Task: estimate the DFT (PBEsol) result for L12 AuCu$_{3}$ (under 8 GPa).
Answer: lattice constant a 3.659 Å, density 13.13 g/cm³, mean distance to the nearest neighbour 2.588 Å, shortest distance from Cu to its first shell of neighbours 2.588 Å, longest distance from Cu to its first shell of neighbours 2.588 Å and change in volume -3.944 %
In the lab, AuCu3 (L1_2, Pm-3m) at ambient pressure shows a = 3.747 Å.

Q: What does DFT (PBEsol) give for CHf$_{2}$O (P-3m1, no. 164)?
A: The bulk modulus is 223 GPa.

Q: What does PET-OMAD-S (machine-learned potential) give for rorisite (CaClF)?
A: The shear modulus (Hill average) is 29.81 GPa, the Young's modulus (Hill average) is 76.37 GPa, the elastic constant C11 is 107.9 GPa, the elastic constant C12 is 34.28 GPa, the elastic constant C13 is 45.47 GPa and the elastic constant C33 is 66.38 GPa.

Q: What does r2SCAN meta-GGA give for tetragonal Pt$_{2}$Si (under 6 GPa)?
A: The density of states within about 0.2 eV of the Fermi level is 0.234 states/eV per atom and the mean Fermi velocity is 11.11 10⁵ m/s.

Task: estimate the PET-OMAD-S (machine-learned potential) result for Pd (Fm-3m, no. 225).
Answer: Poisson's ratio (Hill average) 0.425, longitudinal speed of sound in a polycrystal 4.526 km/s, transverse speed of sound in a polycrystal 1.631 km/s and elastic Debye temperature 226.0 K
As measured, Pd (Fm-3m) has a Poisson's ratio of 0.39 (fcc, 298 K, annealed), a longitudinal speed of sound of 4540 m/s (fcc, 293 K), a transverse speed of sound of 1900 m/s (fcc) and a Debye temperature of 275 K (fcc, calorimetric, approximate).

Q: What does DFT (PBEsol) give for rock-salt CZr?
A: The volume is 12.7 Å³ per atom.
As measured, it has a volume of 12.98 Å³/atom (298 K, diffraction).

Q: What does SevenNet-l3i5 (machine-learned potential) give for AlCTa$_{3}$ (Pm-3m, no. 221)?
A: The bulk modulus is 246 GPa.

Task: estimate the DFT (PBEsol) result for C$_{2}$VZr (P4/mmm, no. 123) (remark: doubtful).
Answer: lowest optical phonon at the zone centre (negative if imaginary) 151.7 cm⁻¹

Q: What does r2SCAN meta-GGA give for ordered Zr$_{0.5}$Ti$_{0.5}$N (P-6m2, no. 187)?
A: The resistivity from phonons at 300 K (in the basal plane) is 31.05 μΩ cm, the resistivity from phonons at 300 K (along c) is 12.23 μΩ cm, the electron-phonon coupling constant λ is 0.386 and the electrons' mean free path at 300 K is 7.886 nm.

Task: estimate the DFT (PBEsol) result for NaN3 (R-3m) (+1.6% biaxial strain in the (0001) plane).
Answer: volume 14.9 Å³ per atom

Task: estimate the r2SCAN meta-GGA result for α-GeTe (+1% (0001) biaxial strain).
Answer: strain normal to the (0001) plane -1.038 %

Q: What does DFT (PBEsol) give for B2 AlCo (+2.25% (111) biaxial strain)?
A: The resistivity times mean free path, ρλ (in the basal plane) is 16.81 10⁻¹⁶ Ω m², the resistivity times mean free path, ρλ (along c) is 17.15 10⁻¹⁶ Ω m², the energy relative to the unstrained cell is 15.21 meV/atom and the mean in-plane stress, positive in tension is 9.202 GPa.